DFT results

crystal, symmetry, case, experiment, theory, average volume per atom [Å³/atom]
rhombohedral O₆Rb₂SSeZn, R-3m, -, -, GGA-PBE, 16
orthorhombic FeHSe₂, Pnnm, under biaxial strain of +1% in the (001) plane, -, GGA-PBE, 15
orthorhombic Cd₂MgO₆Zn₃, C222, under biaxial strain of +0.5% in the (010) plane, -, PET-MAD-S 1.6 (machine-learned potential), 13
monoclinic CoFe₂MnPt₂, P2/m, -, -, GGA-PBE, 14
tetragonal Co₂FePd, P4mm, -, -, GGA-PBE, 12
hexagonal ordered Hf₀.₅Zr₀.₅WSi, P-62m, -, -, GGA-PBE, 17
14H-CSi, -, under biaxial strain of +0.5% in the (10-10) plane, unstrained CSi (P3m1): volume = 10.35 Å³/atom (diffraction), GGA-PBE, 11
tetragonal AlCd₃, I4/mmm, pressurized to 8 GPa, -, GGA-PBE, 19
rhombohedral ordered Sn₀.₅Ge₀.₅Se, R-3m, -, -, DFT-LDA, 24
beta-NaFeO2-type InLiS₂, -, -, volume = 22.43 Å³/atom (diffraction), MACE-MPA-0 (machine-learned potential), 24
trigonal AlGa₃In₂Sb₆, P3m1, -, -, GGA-PBE, 32
trigonal GeIn₃S₇Sb, P3m1, -, -, rVV10, 23
Si2GeO6, C2, +0.8% biaxial strain in the (001) plane, -, vdW-DF-C09, 12
tetragonal AlO₄Ta, P-4m2, pressurized to 4.5 GPa, AlO4Ta (C2/m) at ambient pressure: volume = 11.73 Å³/atom (diffraction), GGA-PBEsol, 10
rocksalt CdTe, -, under biaxial strain of -1.5% in the (001) plane, unstrained CdTe (F-43m): volume = 34.01 Å³/atom (diffraction), MACE-MPA-0 (machine-learned potential), 28
LiIn, Pm-3m, -, LiIn (Fd-3m): volume = 19.53 Å³/atom (diffraction), GGA-PBEsol, 19
tetragonal Fe₅Ni₂Pt₃, P4/mmm, under biaxial strain of -4.5% in the (100) plane, -, SevenNet-0 (machine-learned potential), 13
brannerite-type O₆V₂Zn, -, pressurized to 2 GPa, O6V2Zn (C2) at ambient pressure: volume = 11.07 Å³/atom (diffraction), GGA-PBEsol, 11
orthorhombic PbSe₆Sn₂Sr, Imm2, -, -, r²SCAN, 28
orthorhombic Cu₄In₃Sn, Pmm2, -1.2% uniaxial deformation along [001], -, GGA-PBE, 18
tetragonal CoF₆LiRh, P4₂nm, -, -, PBE+U, 12
cubic Ge₄SiTa₃, P-43m, -, -, PET-MAD-S 1.6 (machine-learned potential), 24
C15 NaPt2, Fd-3m, -, volume = 17.45 Å³/atom (diffraction), GGA-PBE, 18
zincblende AsIn, -, +1.5% uniaxial deformation along [111], unstrained AsIn (F-43m): volume = 27.79 Å³/atom (diffraction), GFN1-xTB (tight binding), 28
Pb4SeTe3, R-3m, -1.5% uniaxial strain along [11-20], -, rev-vdW-DF2, 34
GeBi2Sb2Te7, P3m1, -1.6% biaxial strain in the (0001) plane, -, optB88-vdW, 34
tetragonal ordered Ba₀.₅Sr₀.₅ZrO₃, P4/mmm, under biaxial strain of +3.6% in the (001) plane, -, r²SCAN, 15
trigonal C₃Si₂Ta, P3m1, -, -, GGA-PBE, 12
RbAu3S2, C2/m, -, -, PET-MAD-S 1.6 (machine-learned potential), 28
TaAs, Fm-3m, -, -, GGA-PBEsol, 18
tetragonal CuO₄Sr₂, I4/mmm, +3% uniaxial deformation along [001], -, PET-OMat-S (machine-learned potential), 14
trigonal ordered ZnS₀.₅Te₀.₅, P3m1, -, -, GGA-PBEsol, 23